At the r2SCAN+U level, Li2NiMnO4 [P1] shows a theoretical Eg^dir of 2.16 eV.

At the r2SCAN+rVV10 level, V2O(PO4) [P-1] shows a theoretical Eg^dir of 0.49 eV.

According to HSE, vacancy-ordered double perovskite rubidium hexabromoplatinate(IV) [Fm-3m] has a theoretical Eg^dir of 2.11 eV.

According to HSE, cubic cadmium peroxide [Pa-3] has a theoretical Eg^dir of 3.25 eV.

At the GGA-PBEsol level, Rb3Tl7S5 [P1] shows a theoretical Eg^dir of 0.71 eV.

According to r2SCANh, Ba2Cu2ThS5 [C2/m] has a theoretical Eg^dir of 1.84 eV, a theoretical density of 5.48 g/cc and a decomposition energy (negative if stable) of -46 meV atom⁻¹.

According to HSE, NaAlSeCl2 [Ima2] has a theoretical Eg^dir of 4.50 eV.

At the HSE level, TiO2 (titanium(IV) oxide) [P6222] shows a theoretical Eg^dir of 5.21 eV, a theoretical density of 2.27 g/cc and a decomposition energy (negative if stable) of 74 meV atom⁻¹. Experimentally, TiO2 (anatase, I41/amd) has a smallest direct gap of 3.98 eV (experiment quoted from earlier work). Experimentally, TiO2 (tetragonal) has a density of 4.25 g/cm³ (theoretical (fully dense)).

At the r2SCAN+U level, Ca4Mn4ScO11 [P1] shows a theoretical Eg^dir of 1.27 eV.

According to r2SCAN+rVV10, KTcF5 [C2/c] has a theoretical Eg^dir of 1.87 eV.

At the HSE level, ordered Mg0.3Zn0.7Te [P-4m2] shows a theoretical Eg^dir of 2.41 eV.

According to HSE, BiPdO2Br [Cmcm] has a theoretical Eg^dir of 2.62 eV.

At the HSE level, Rb2PdF5 [P4/mmm] shows a theoretical Eg^dir of 3.02 eV and a theoretical density of 3.82 g/cc.

At the HSE level, rutile VO2 [P42/mnm] shows a theoretical Eg^dir of 2.08 eV and a theoretical density of 4.75 g/cc. In the lab, it shows a density of 4.65 g/cm³ (tetragonal, theoretical density).

According to GGA-PBE, Tl2TeS2 [Pnnm] has a theoretical Eg^dir of 0.56 eV.

At the HSE level, LiBH4 (lithium tetrahydridoborate) [F-43m] shows a theoretical Eg^dir of 8.59 eV.

At the GGA-PBE level, orthorhombic antiperovskite Ca3SiO [Pnma] shows a theoretical Eg^dir of 0.20 eV. As measured, it has a band gap of 0.87 eV (powder, diffuse reflectance).

According to HSE, Sr3MgPbSn [Pmc21] has a theoretical Eg^dir of 0.21 eV and a theoretical density of 4.93 g/cc.

At the r²SCAN level, Ce2YScO6 [P21/c] shows a theoretical Eg^dir of 0.79 eV.

At the r²SCAN level, SrCoH3 [Pm-3m] shows a theoretical Eg^dir of 1.93 eV.

At the HSE level, PaCl4F [Cc] shows a theoretical Eg^dir of 3.90 eV.

At the HSE level, BaGe2S5 [P31m] shows a theoretical Eg^dir of 2.65 eV.

At the GGA-PBE level, SrAl2O4 (strontium monoaluminate) [P6322] shows a theoretical Eg^dir of 3.74 eV. As measured, SrAl2O4 (P21) has a band gap of 6.5 eV.

According to r²SCAN, Li2CoCl4 [Cmmm] has a theoretical Eg^dir of 1.48 eV.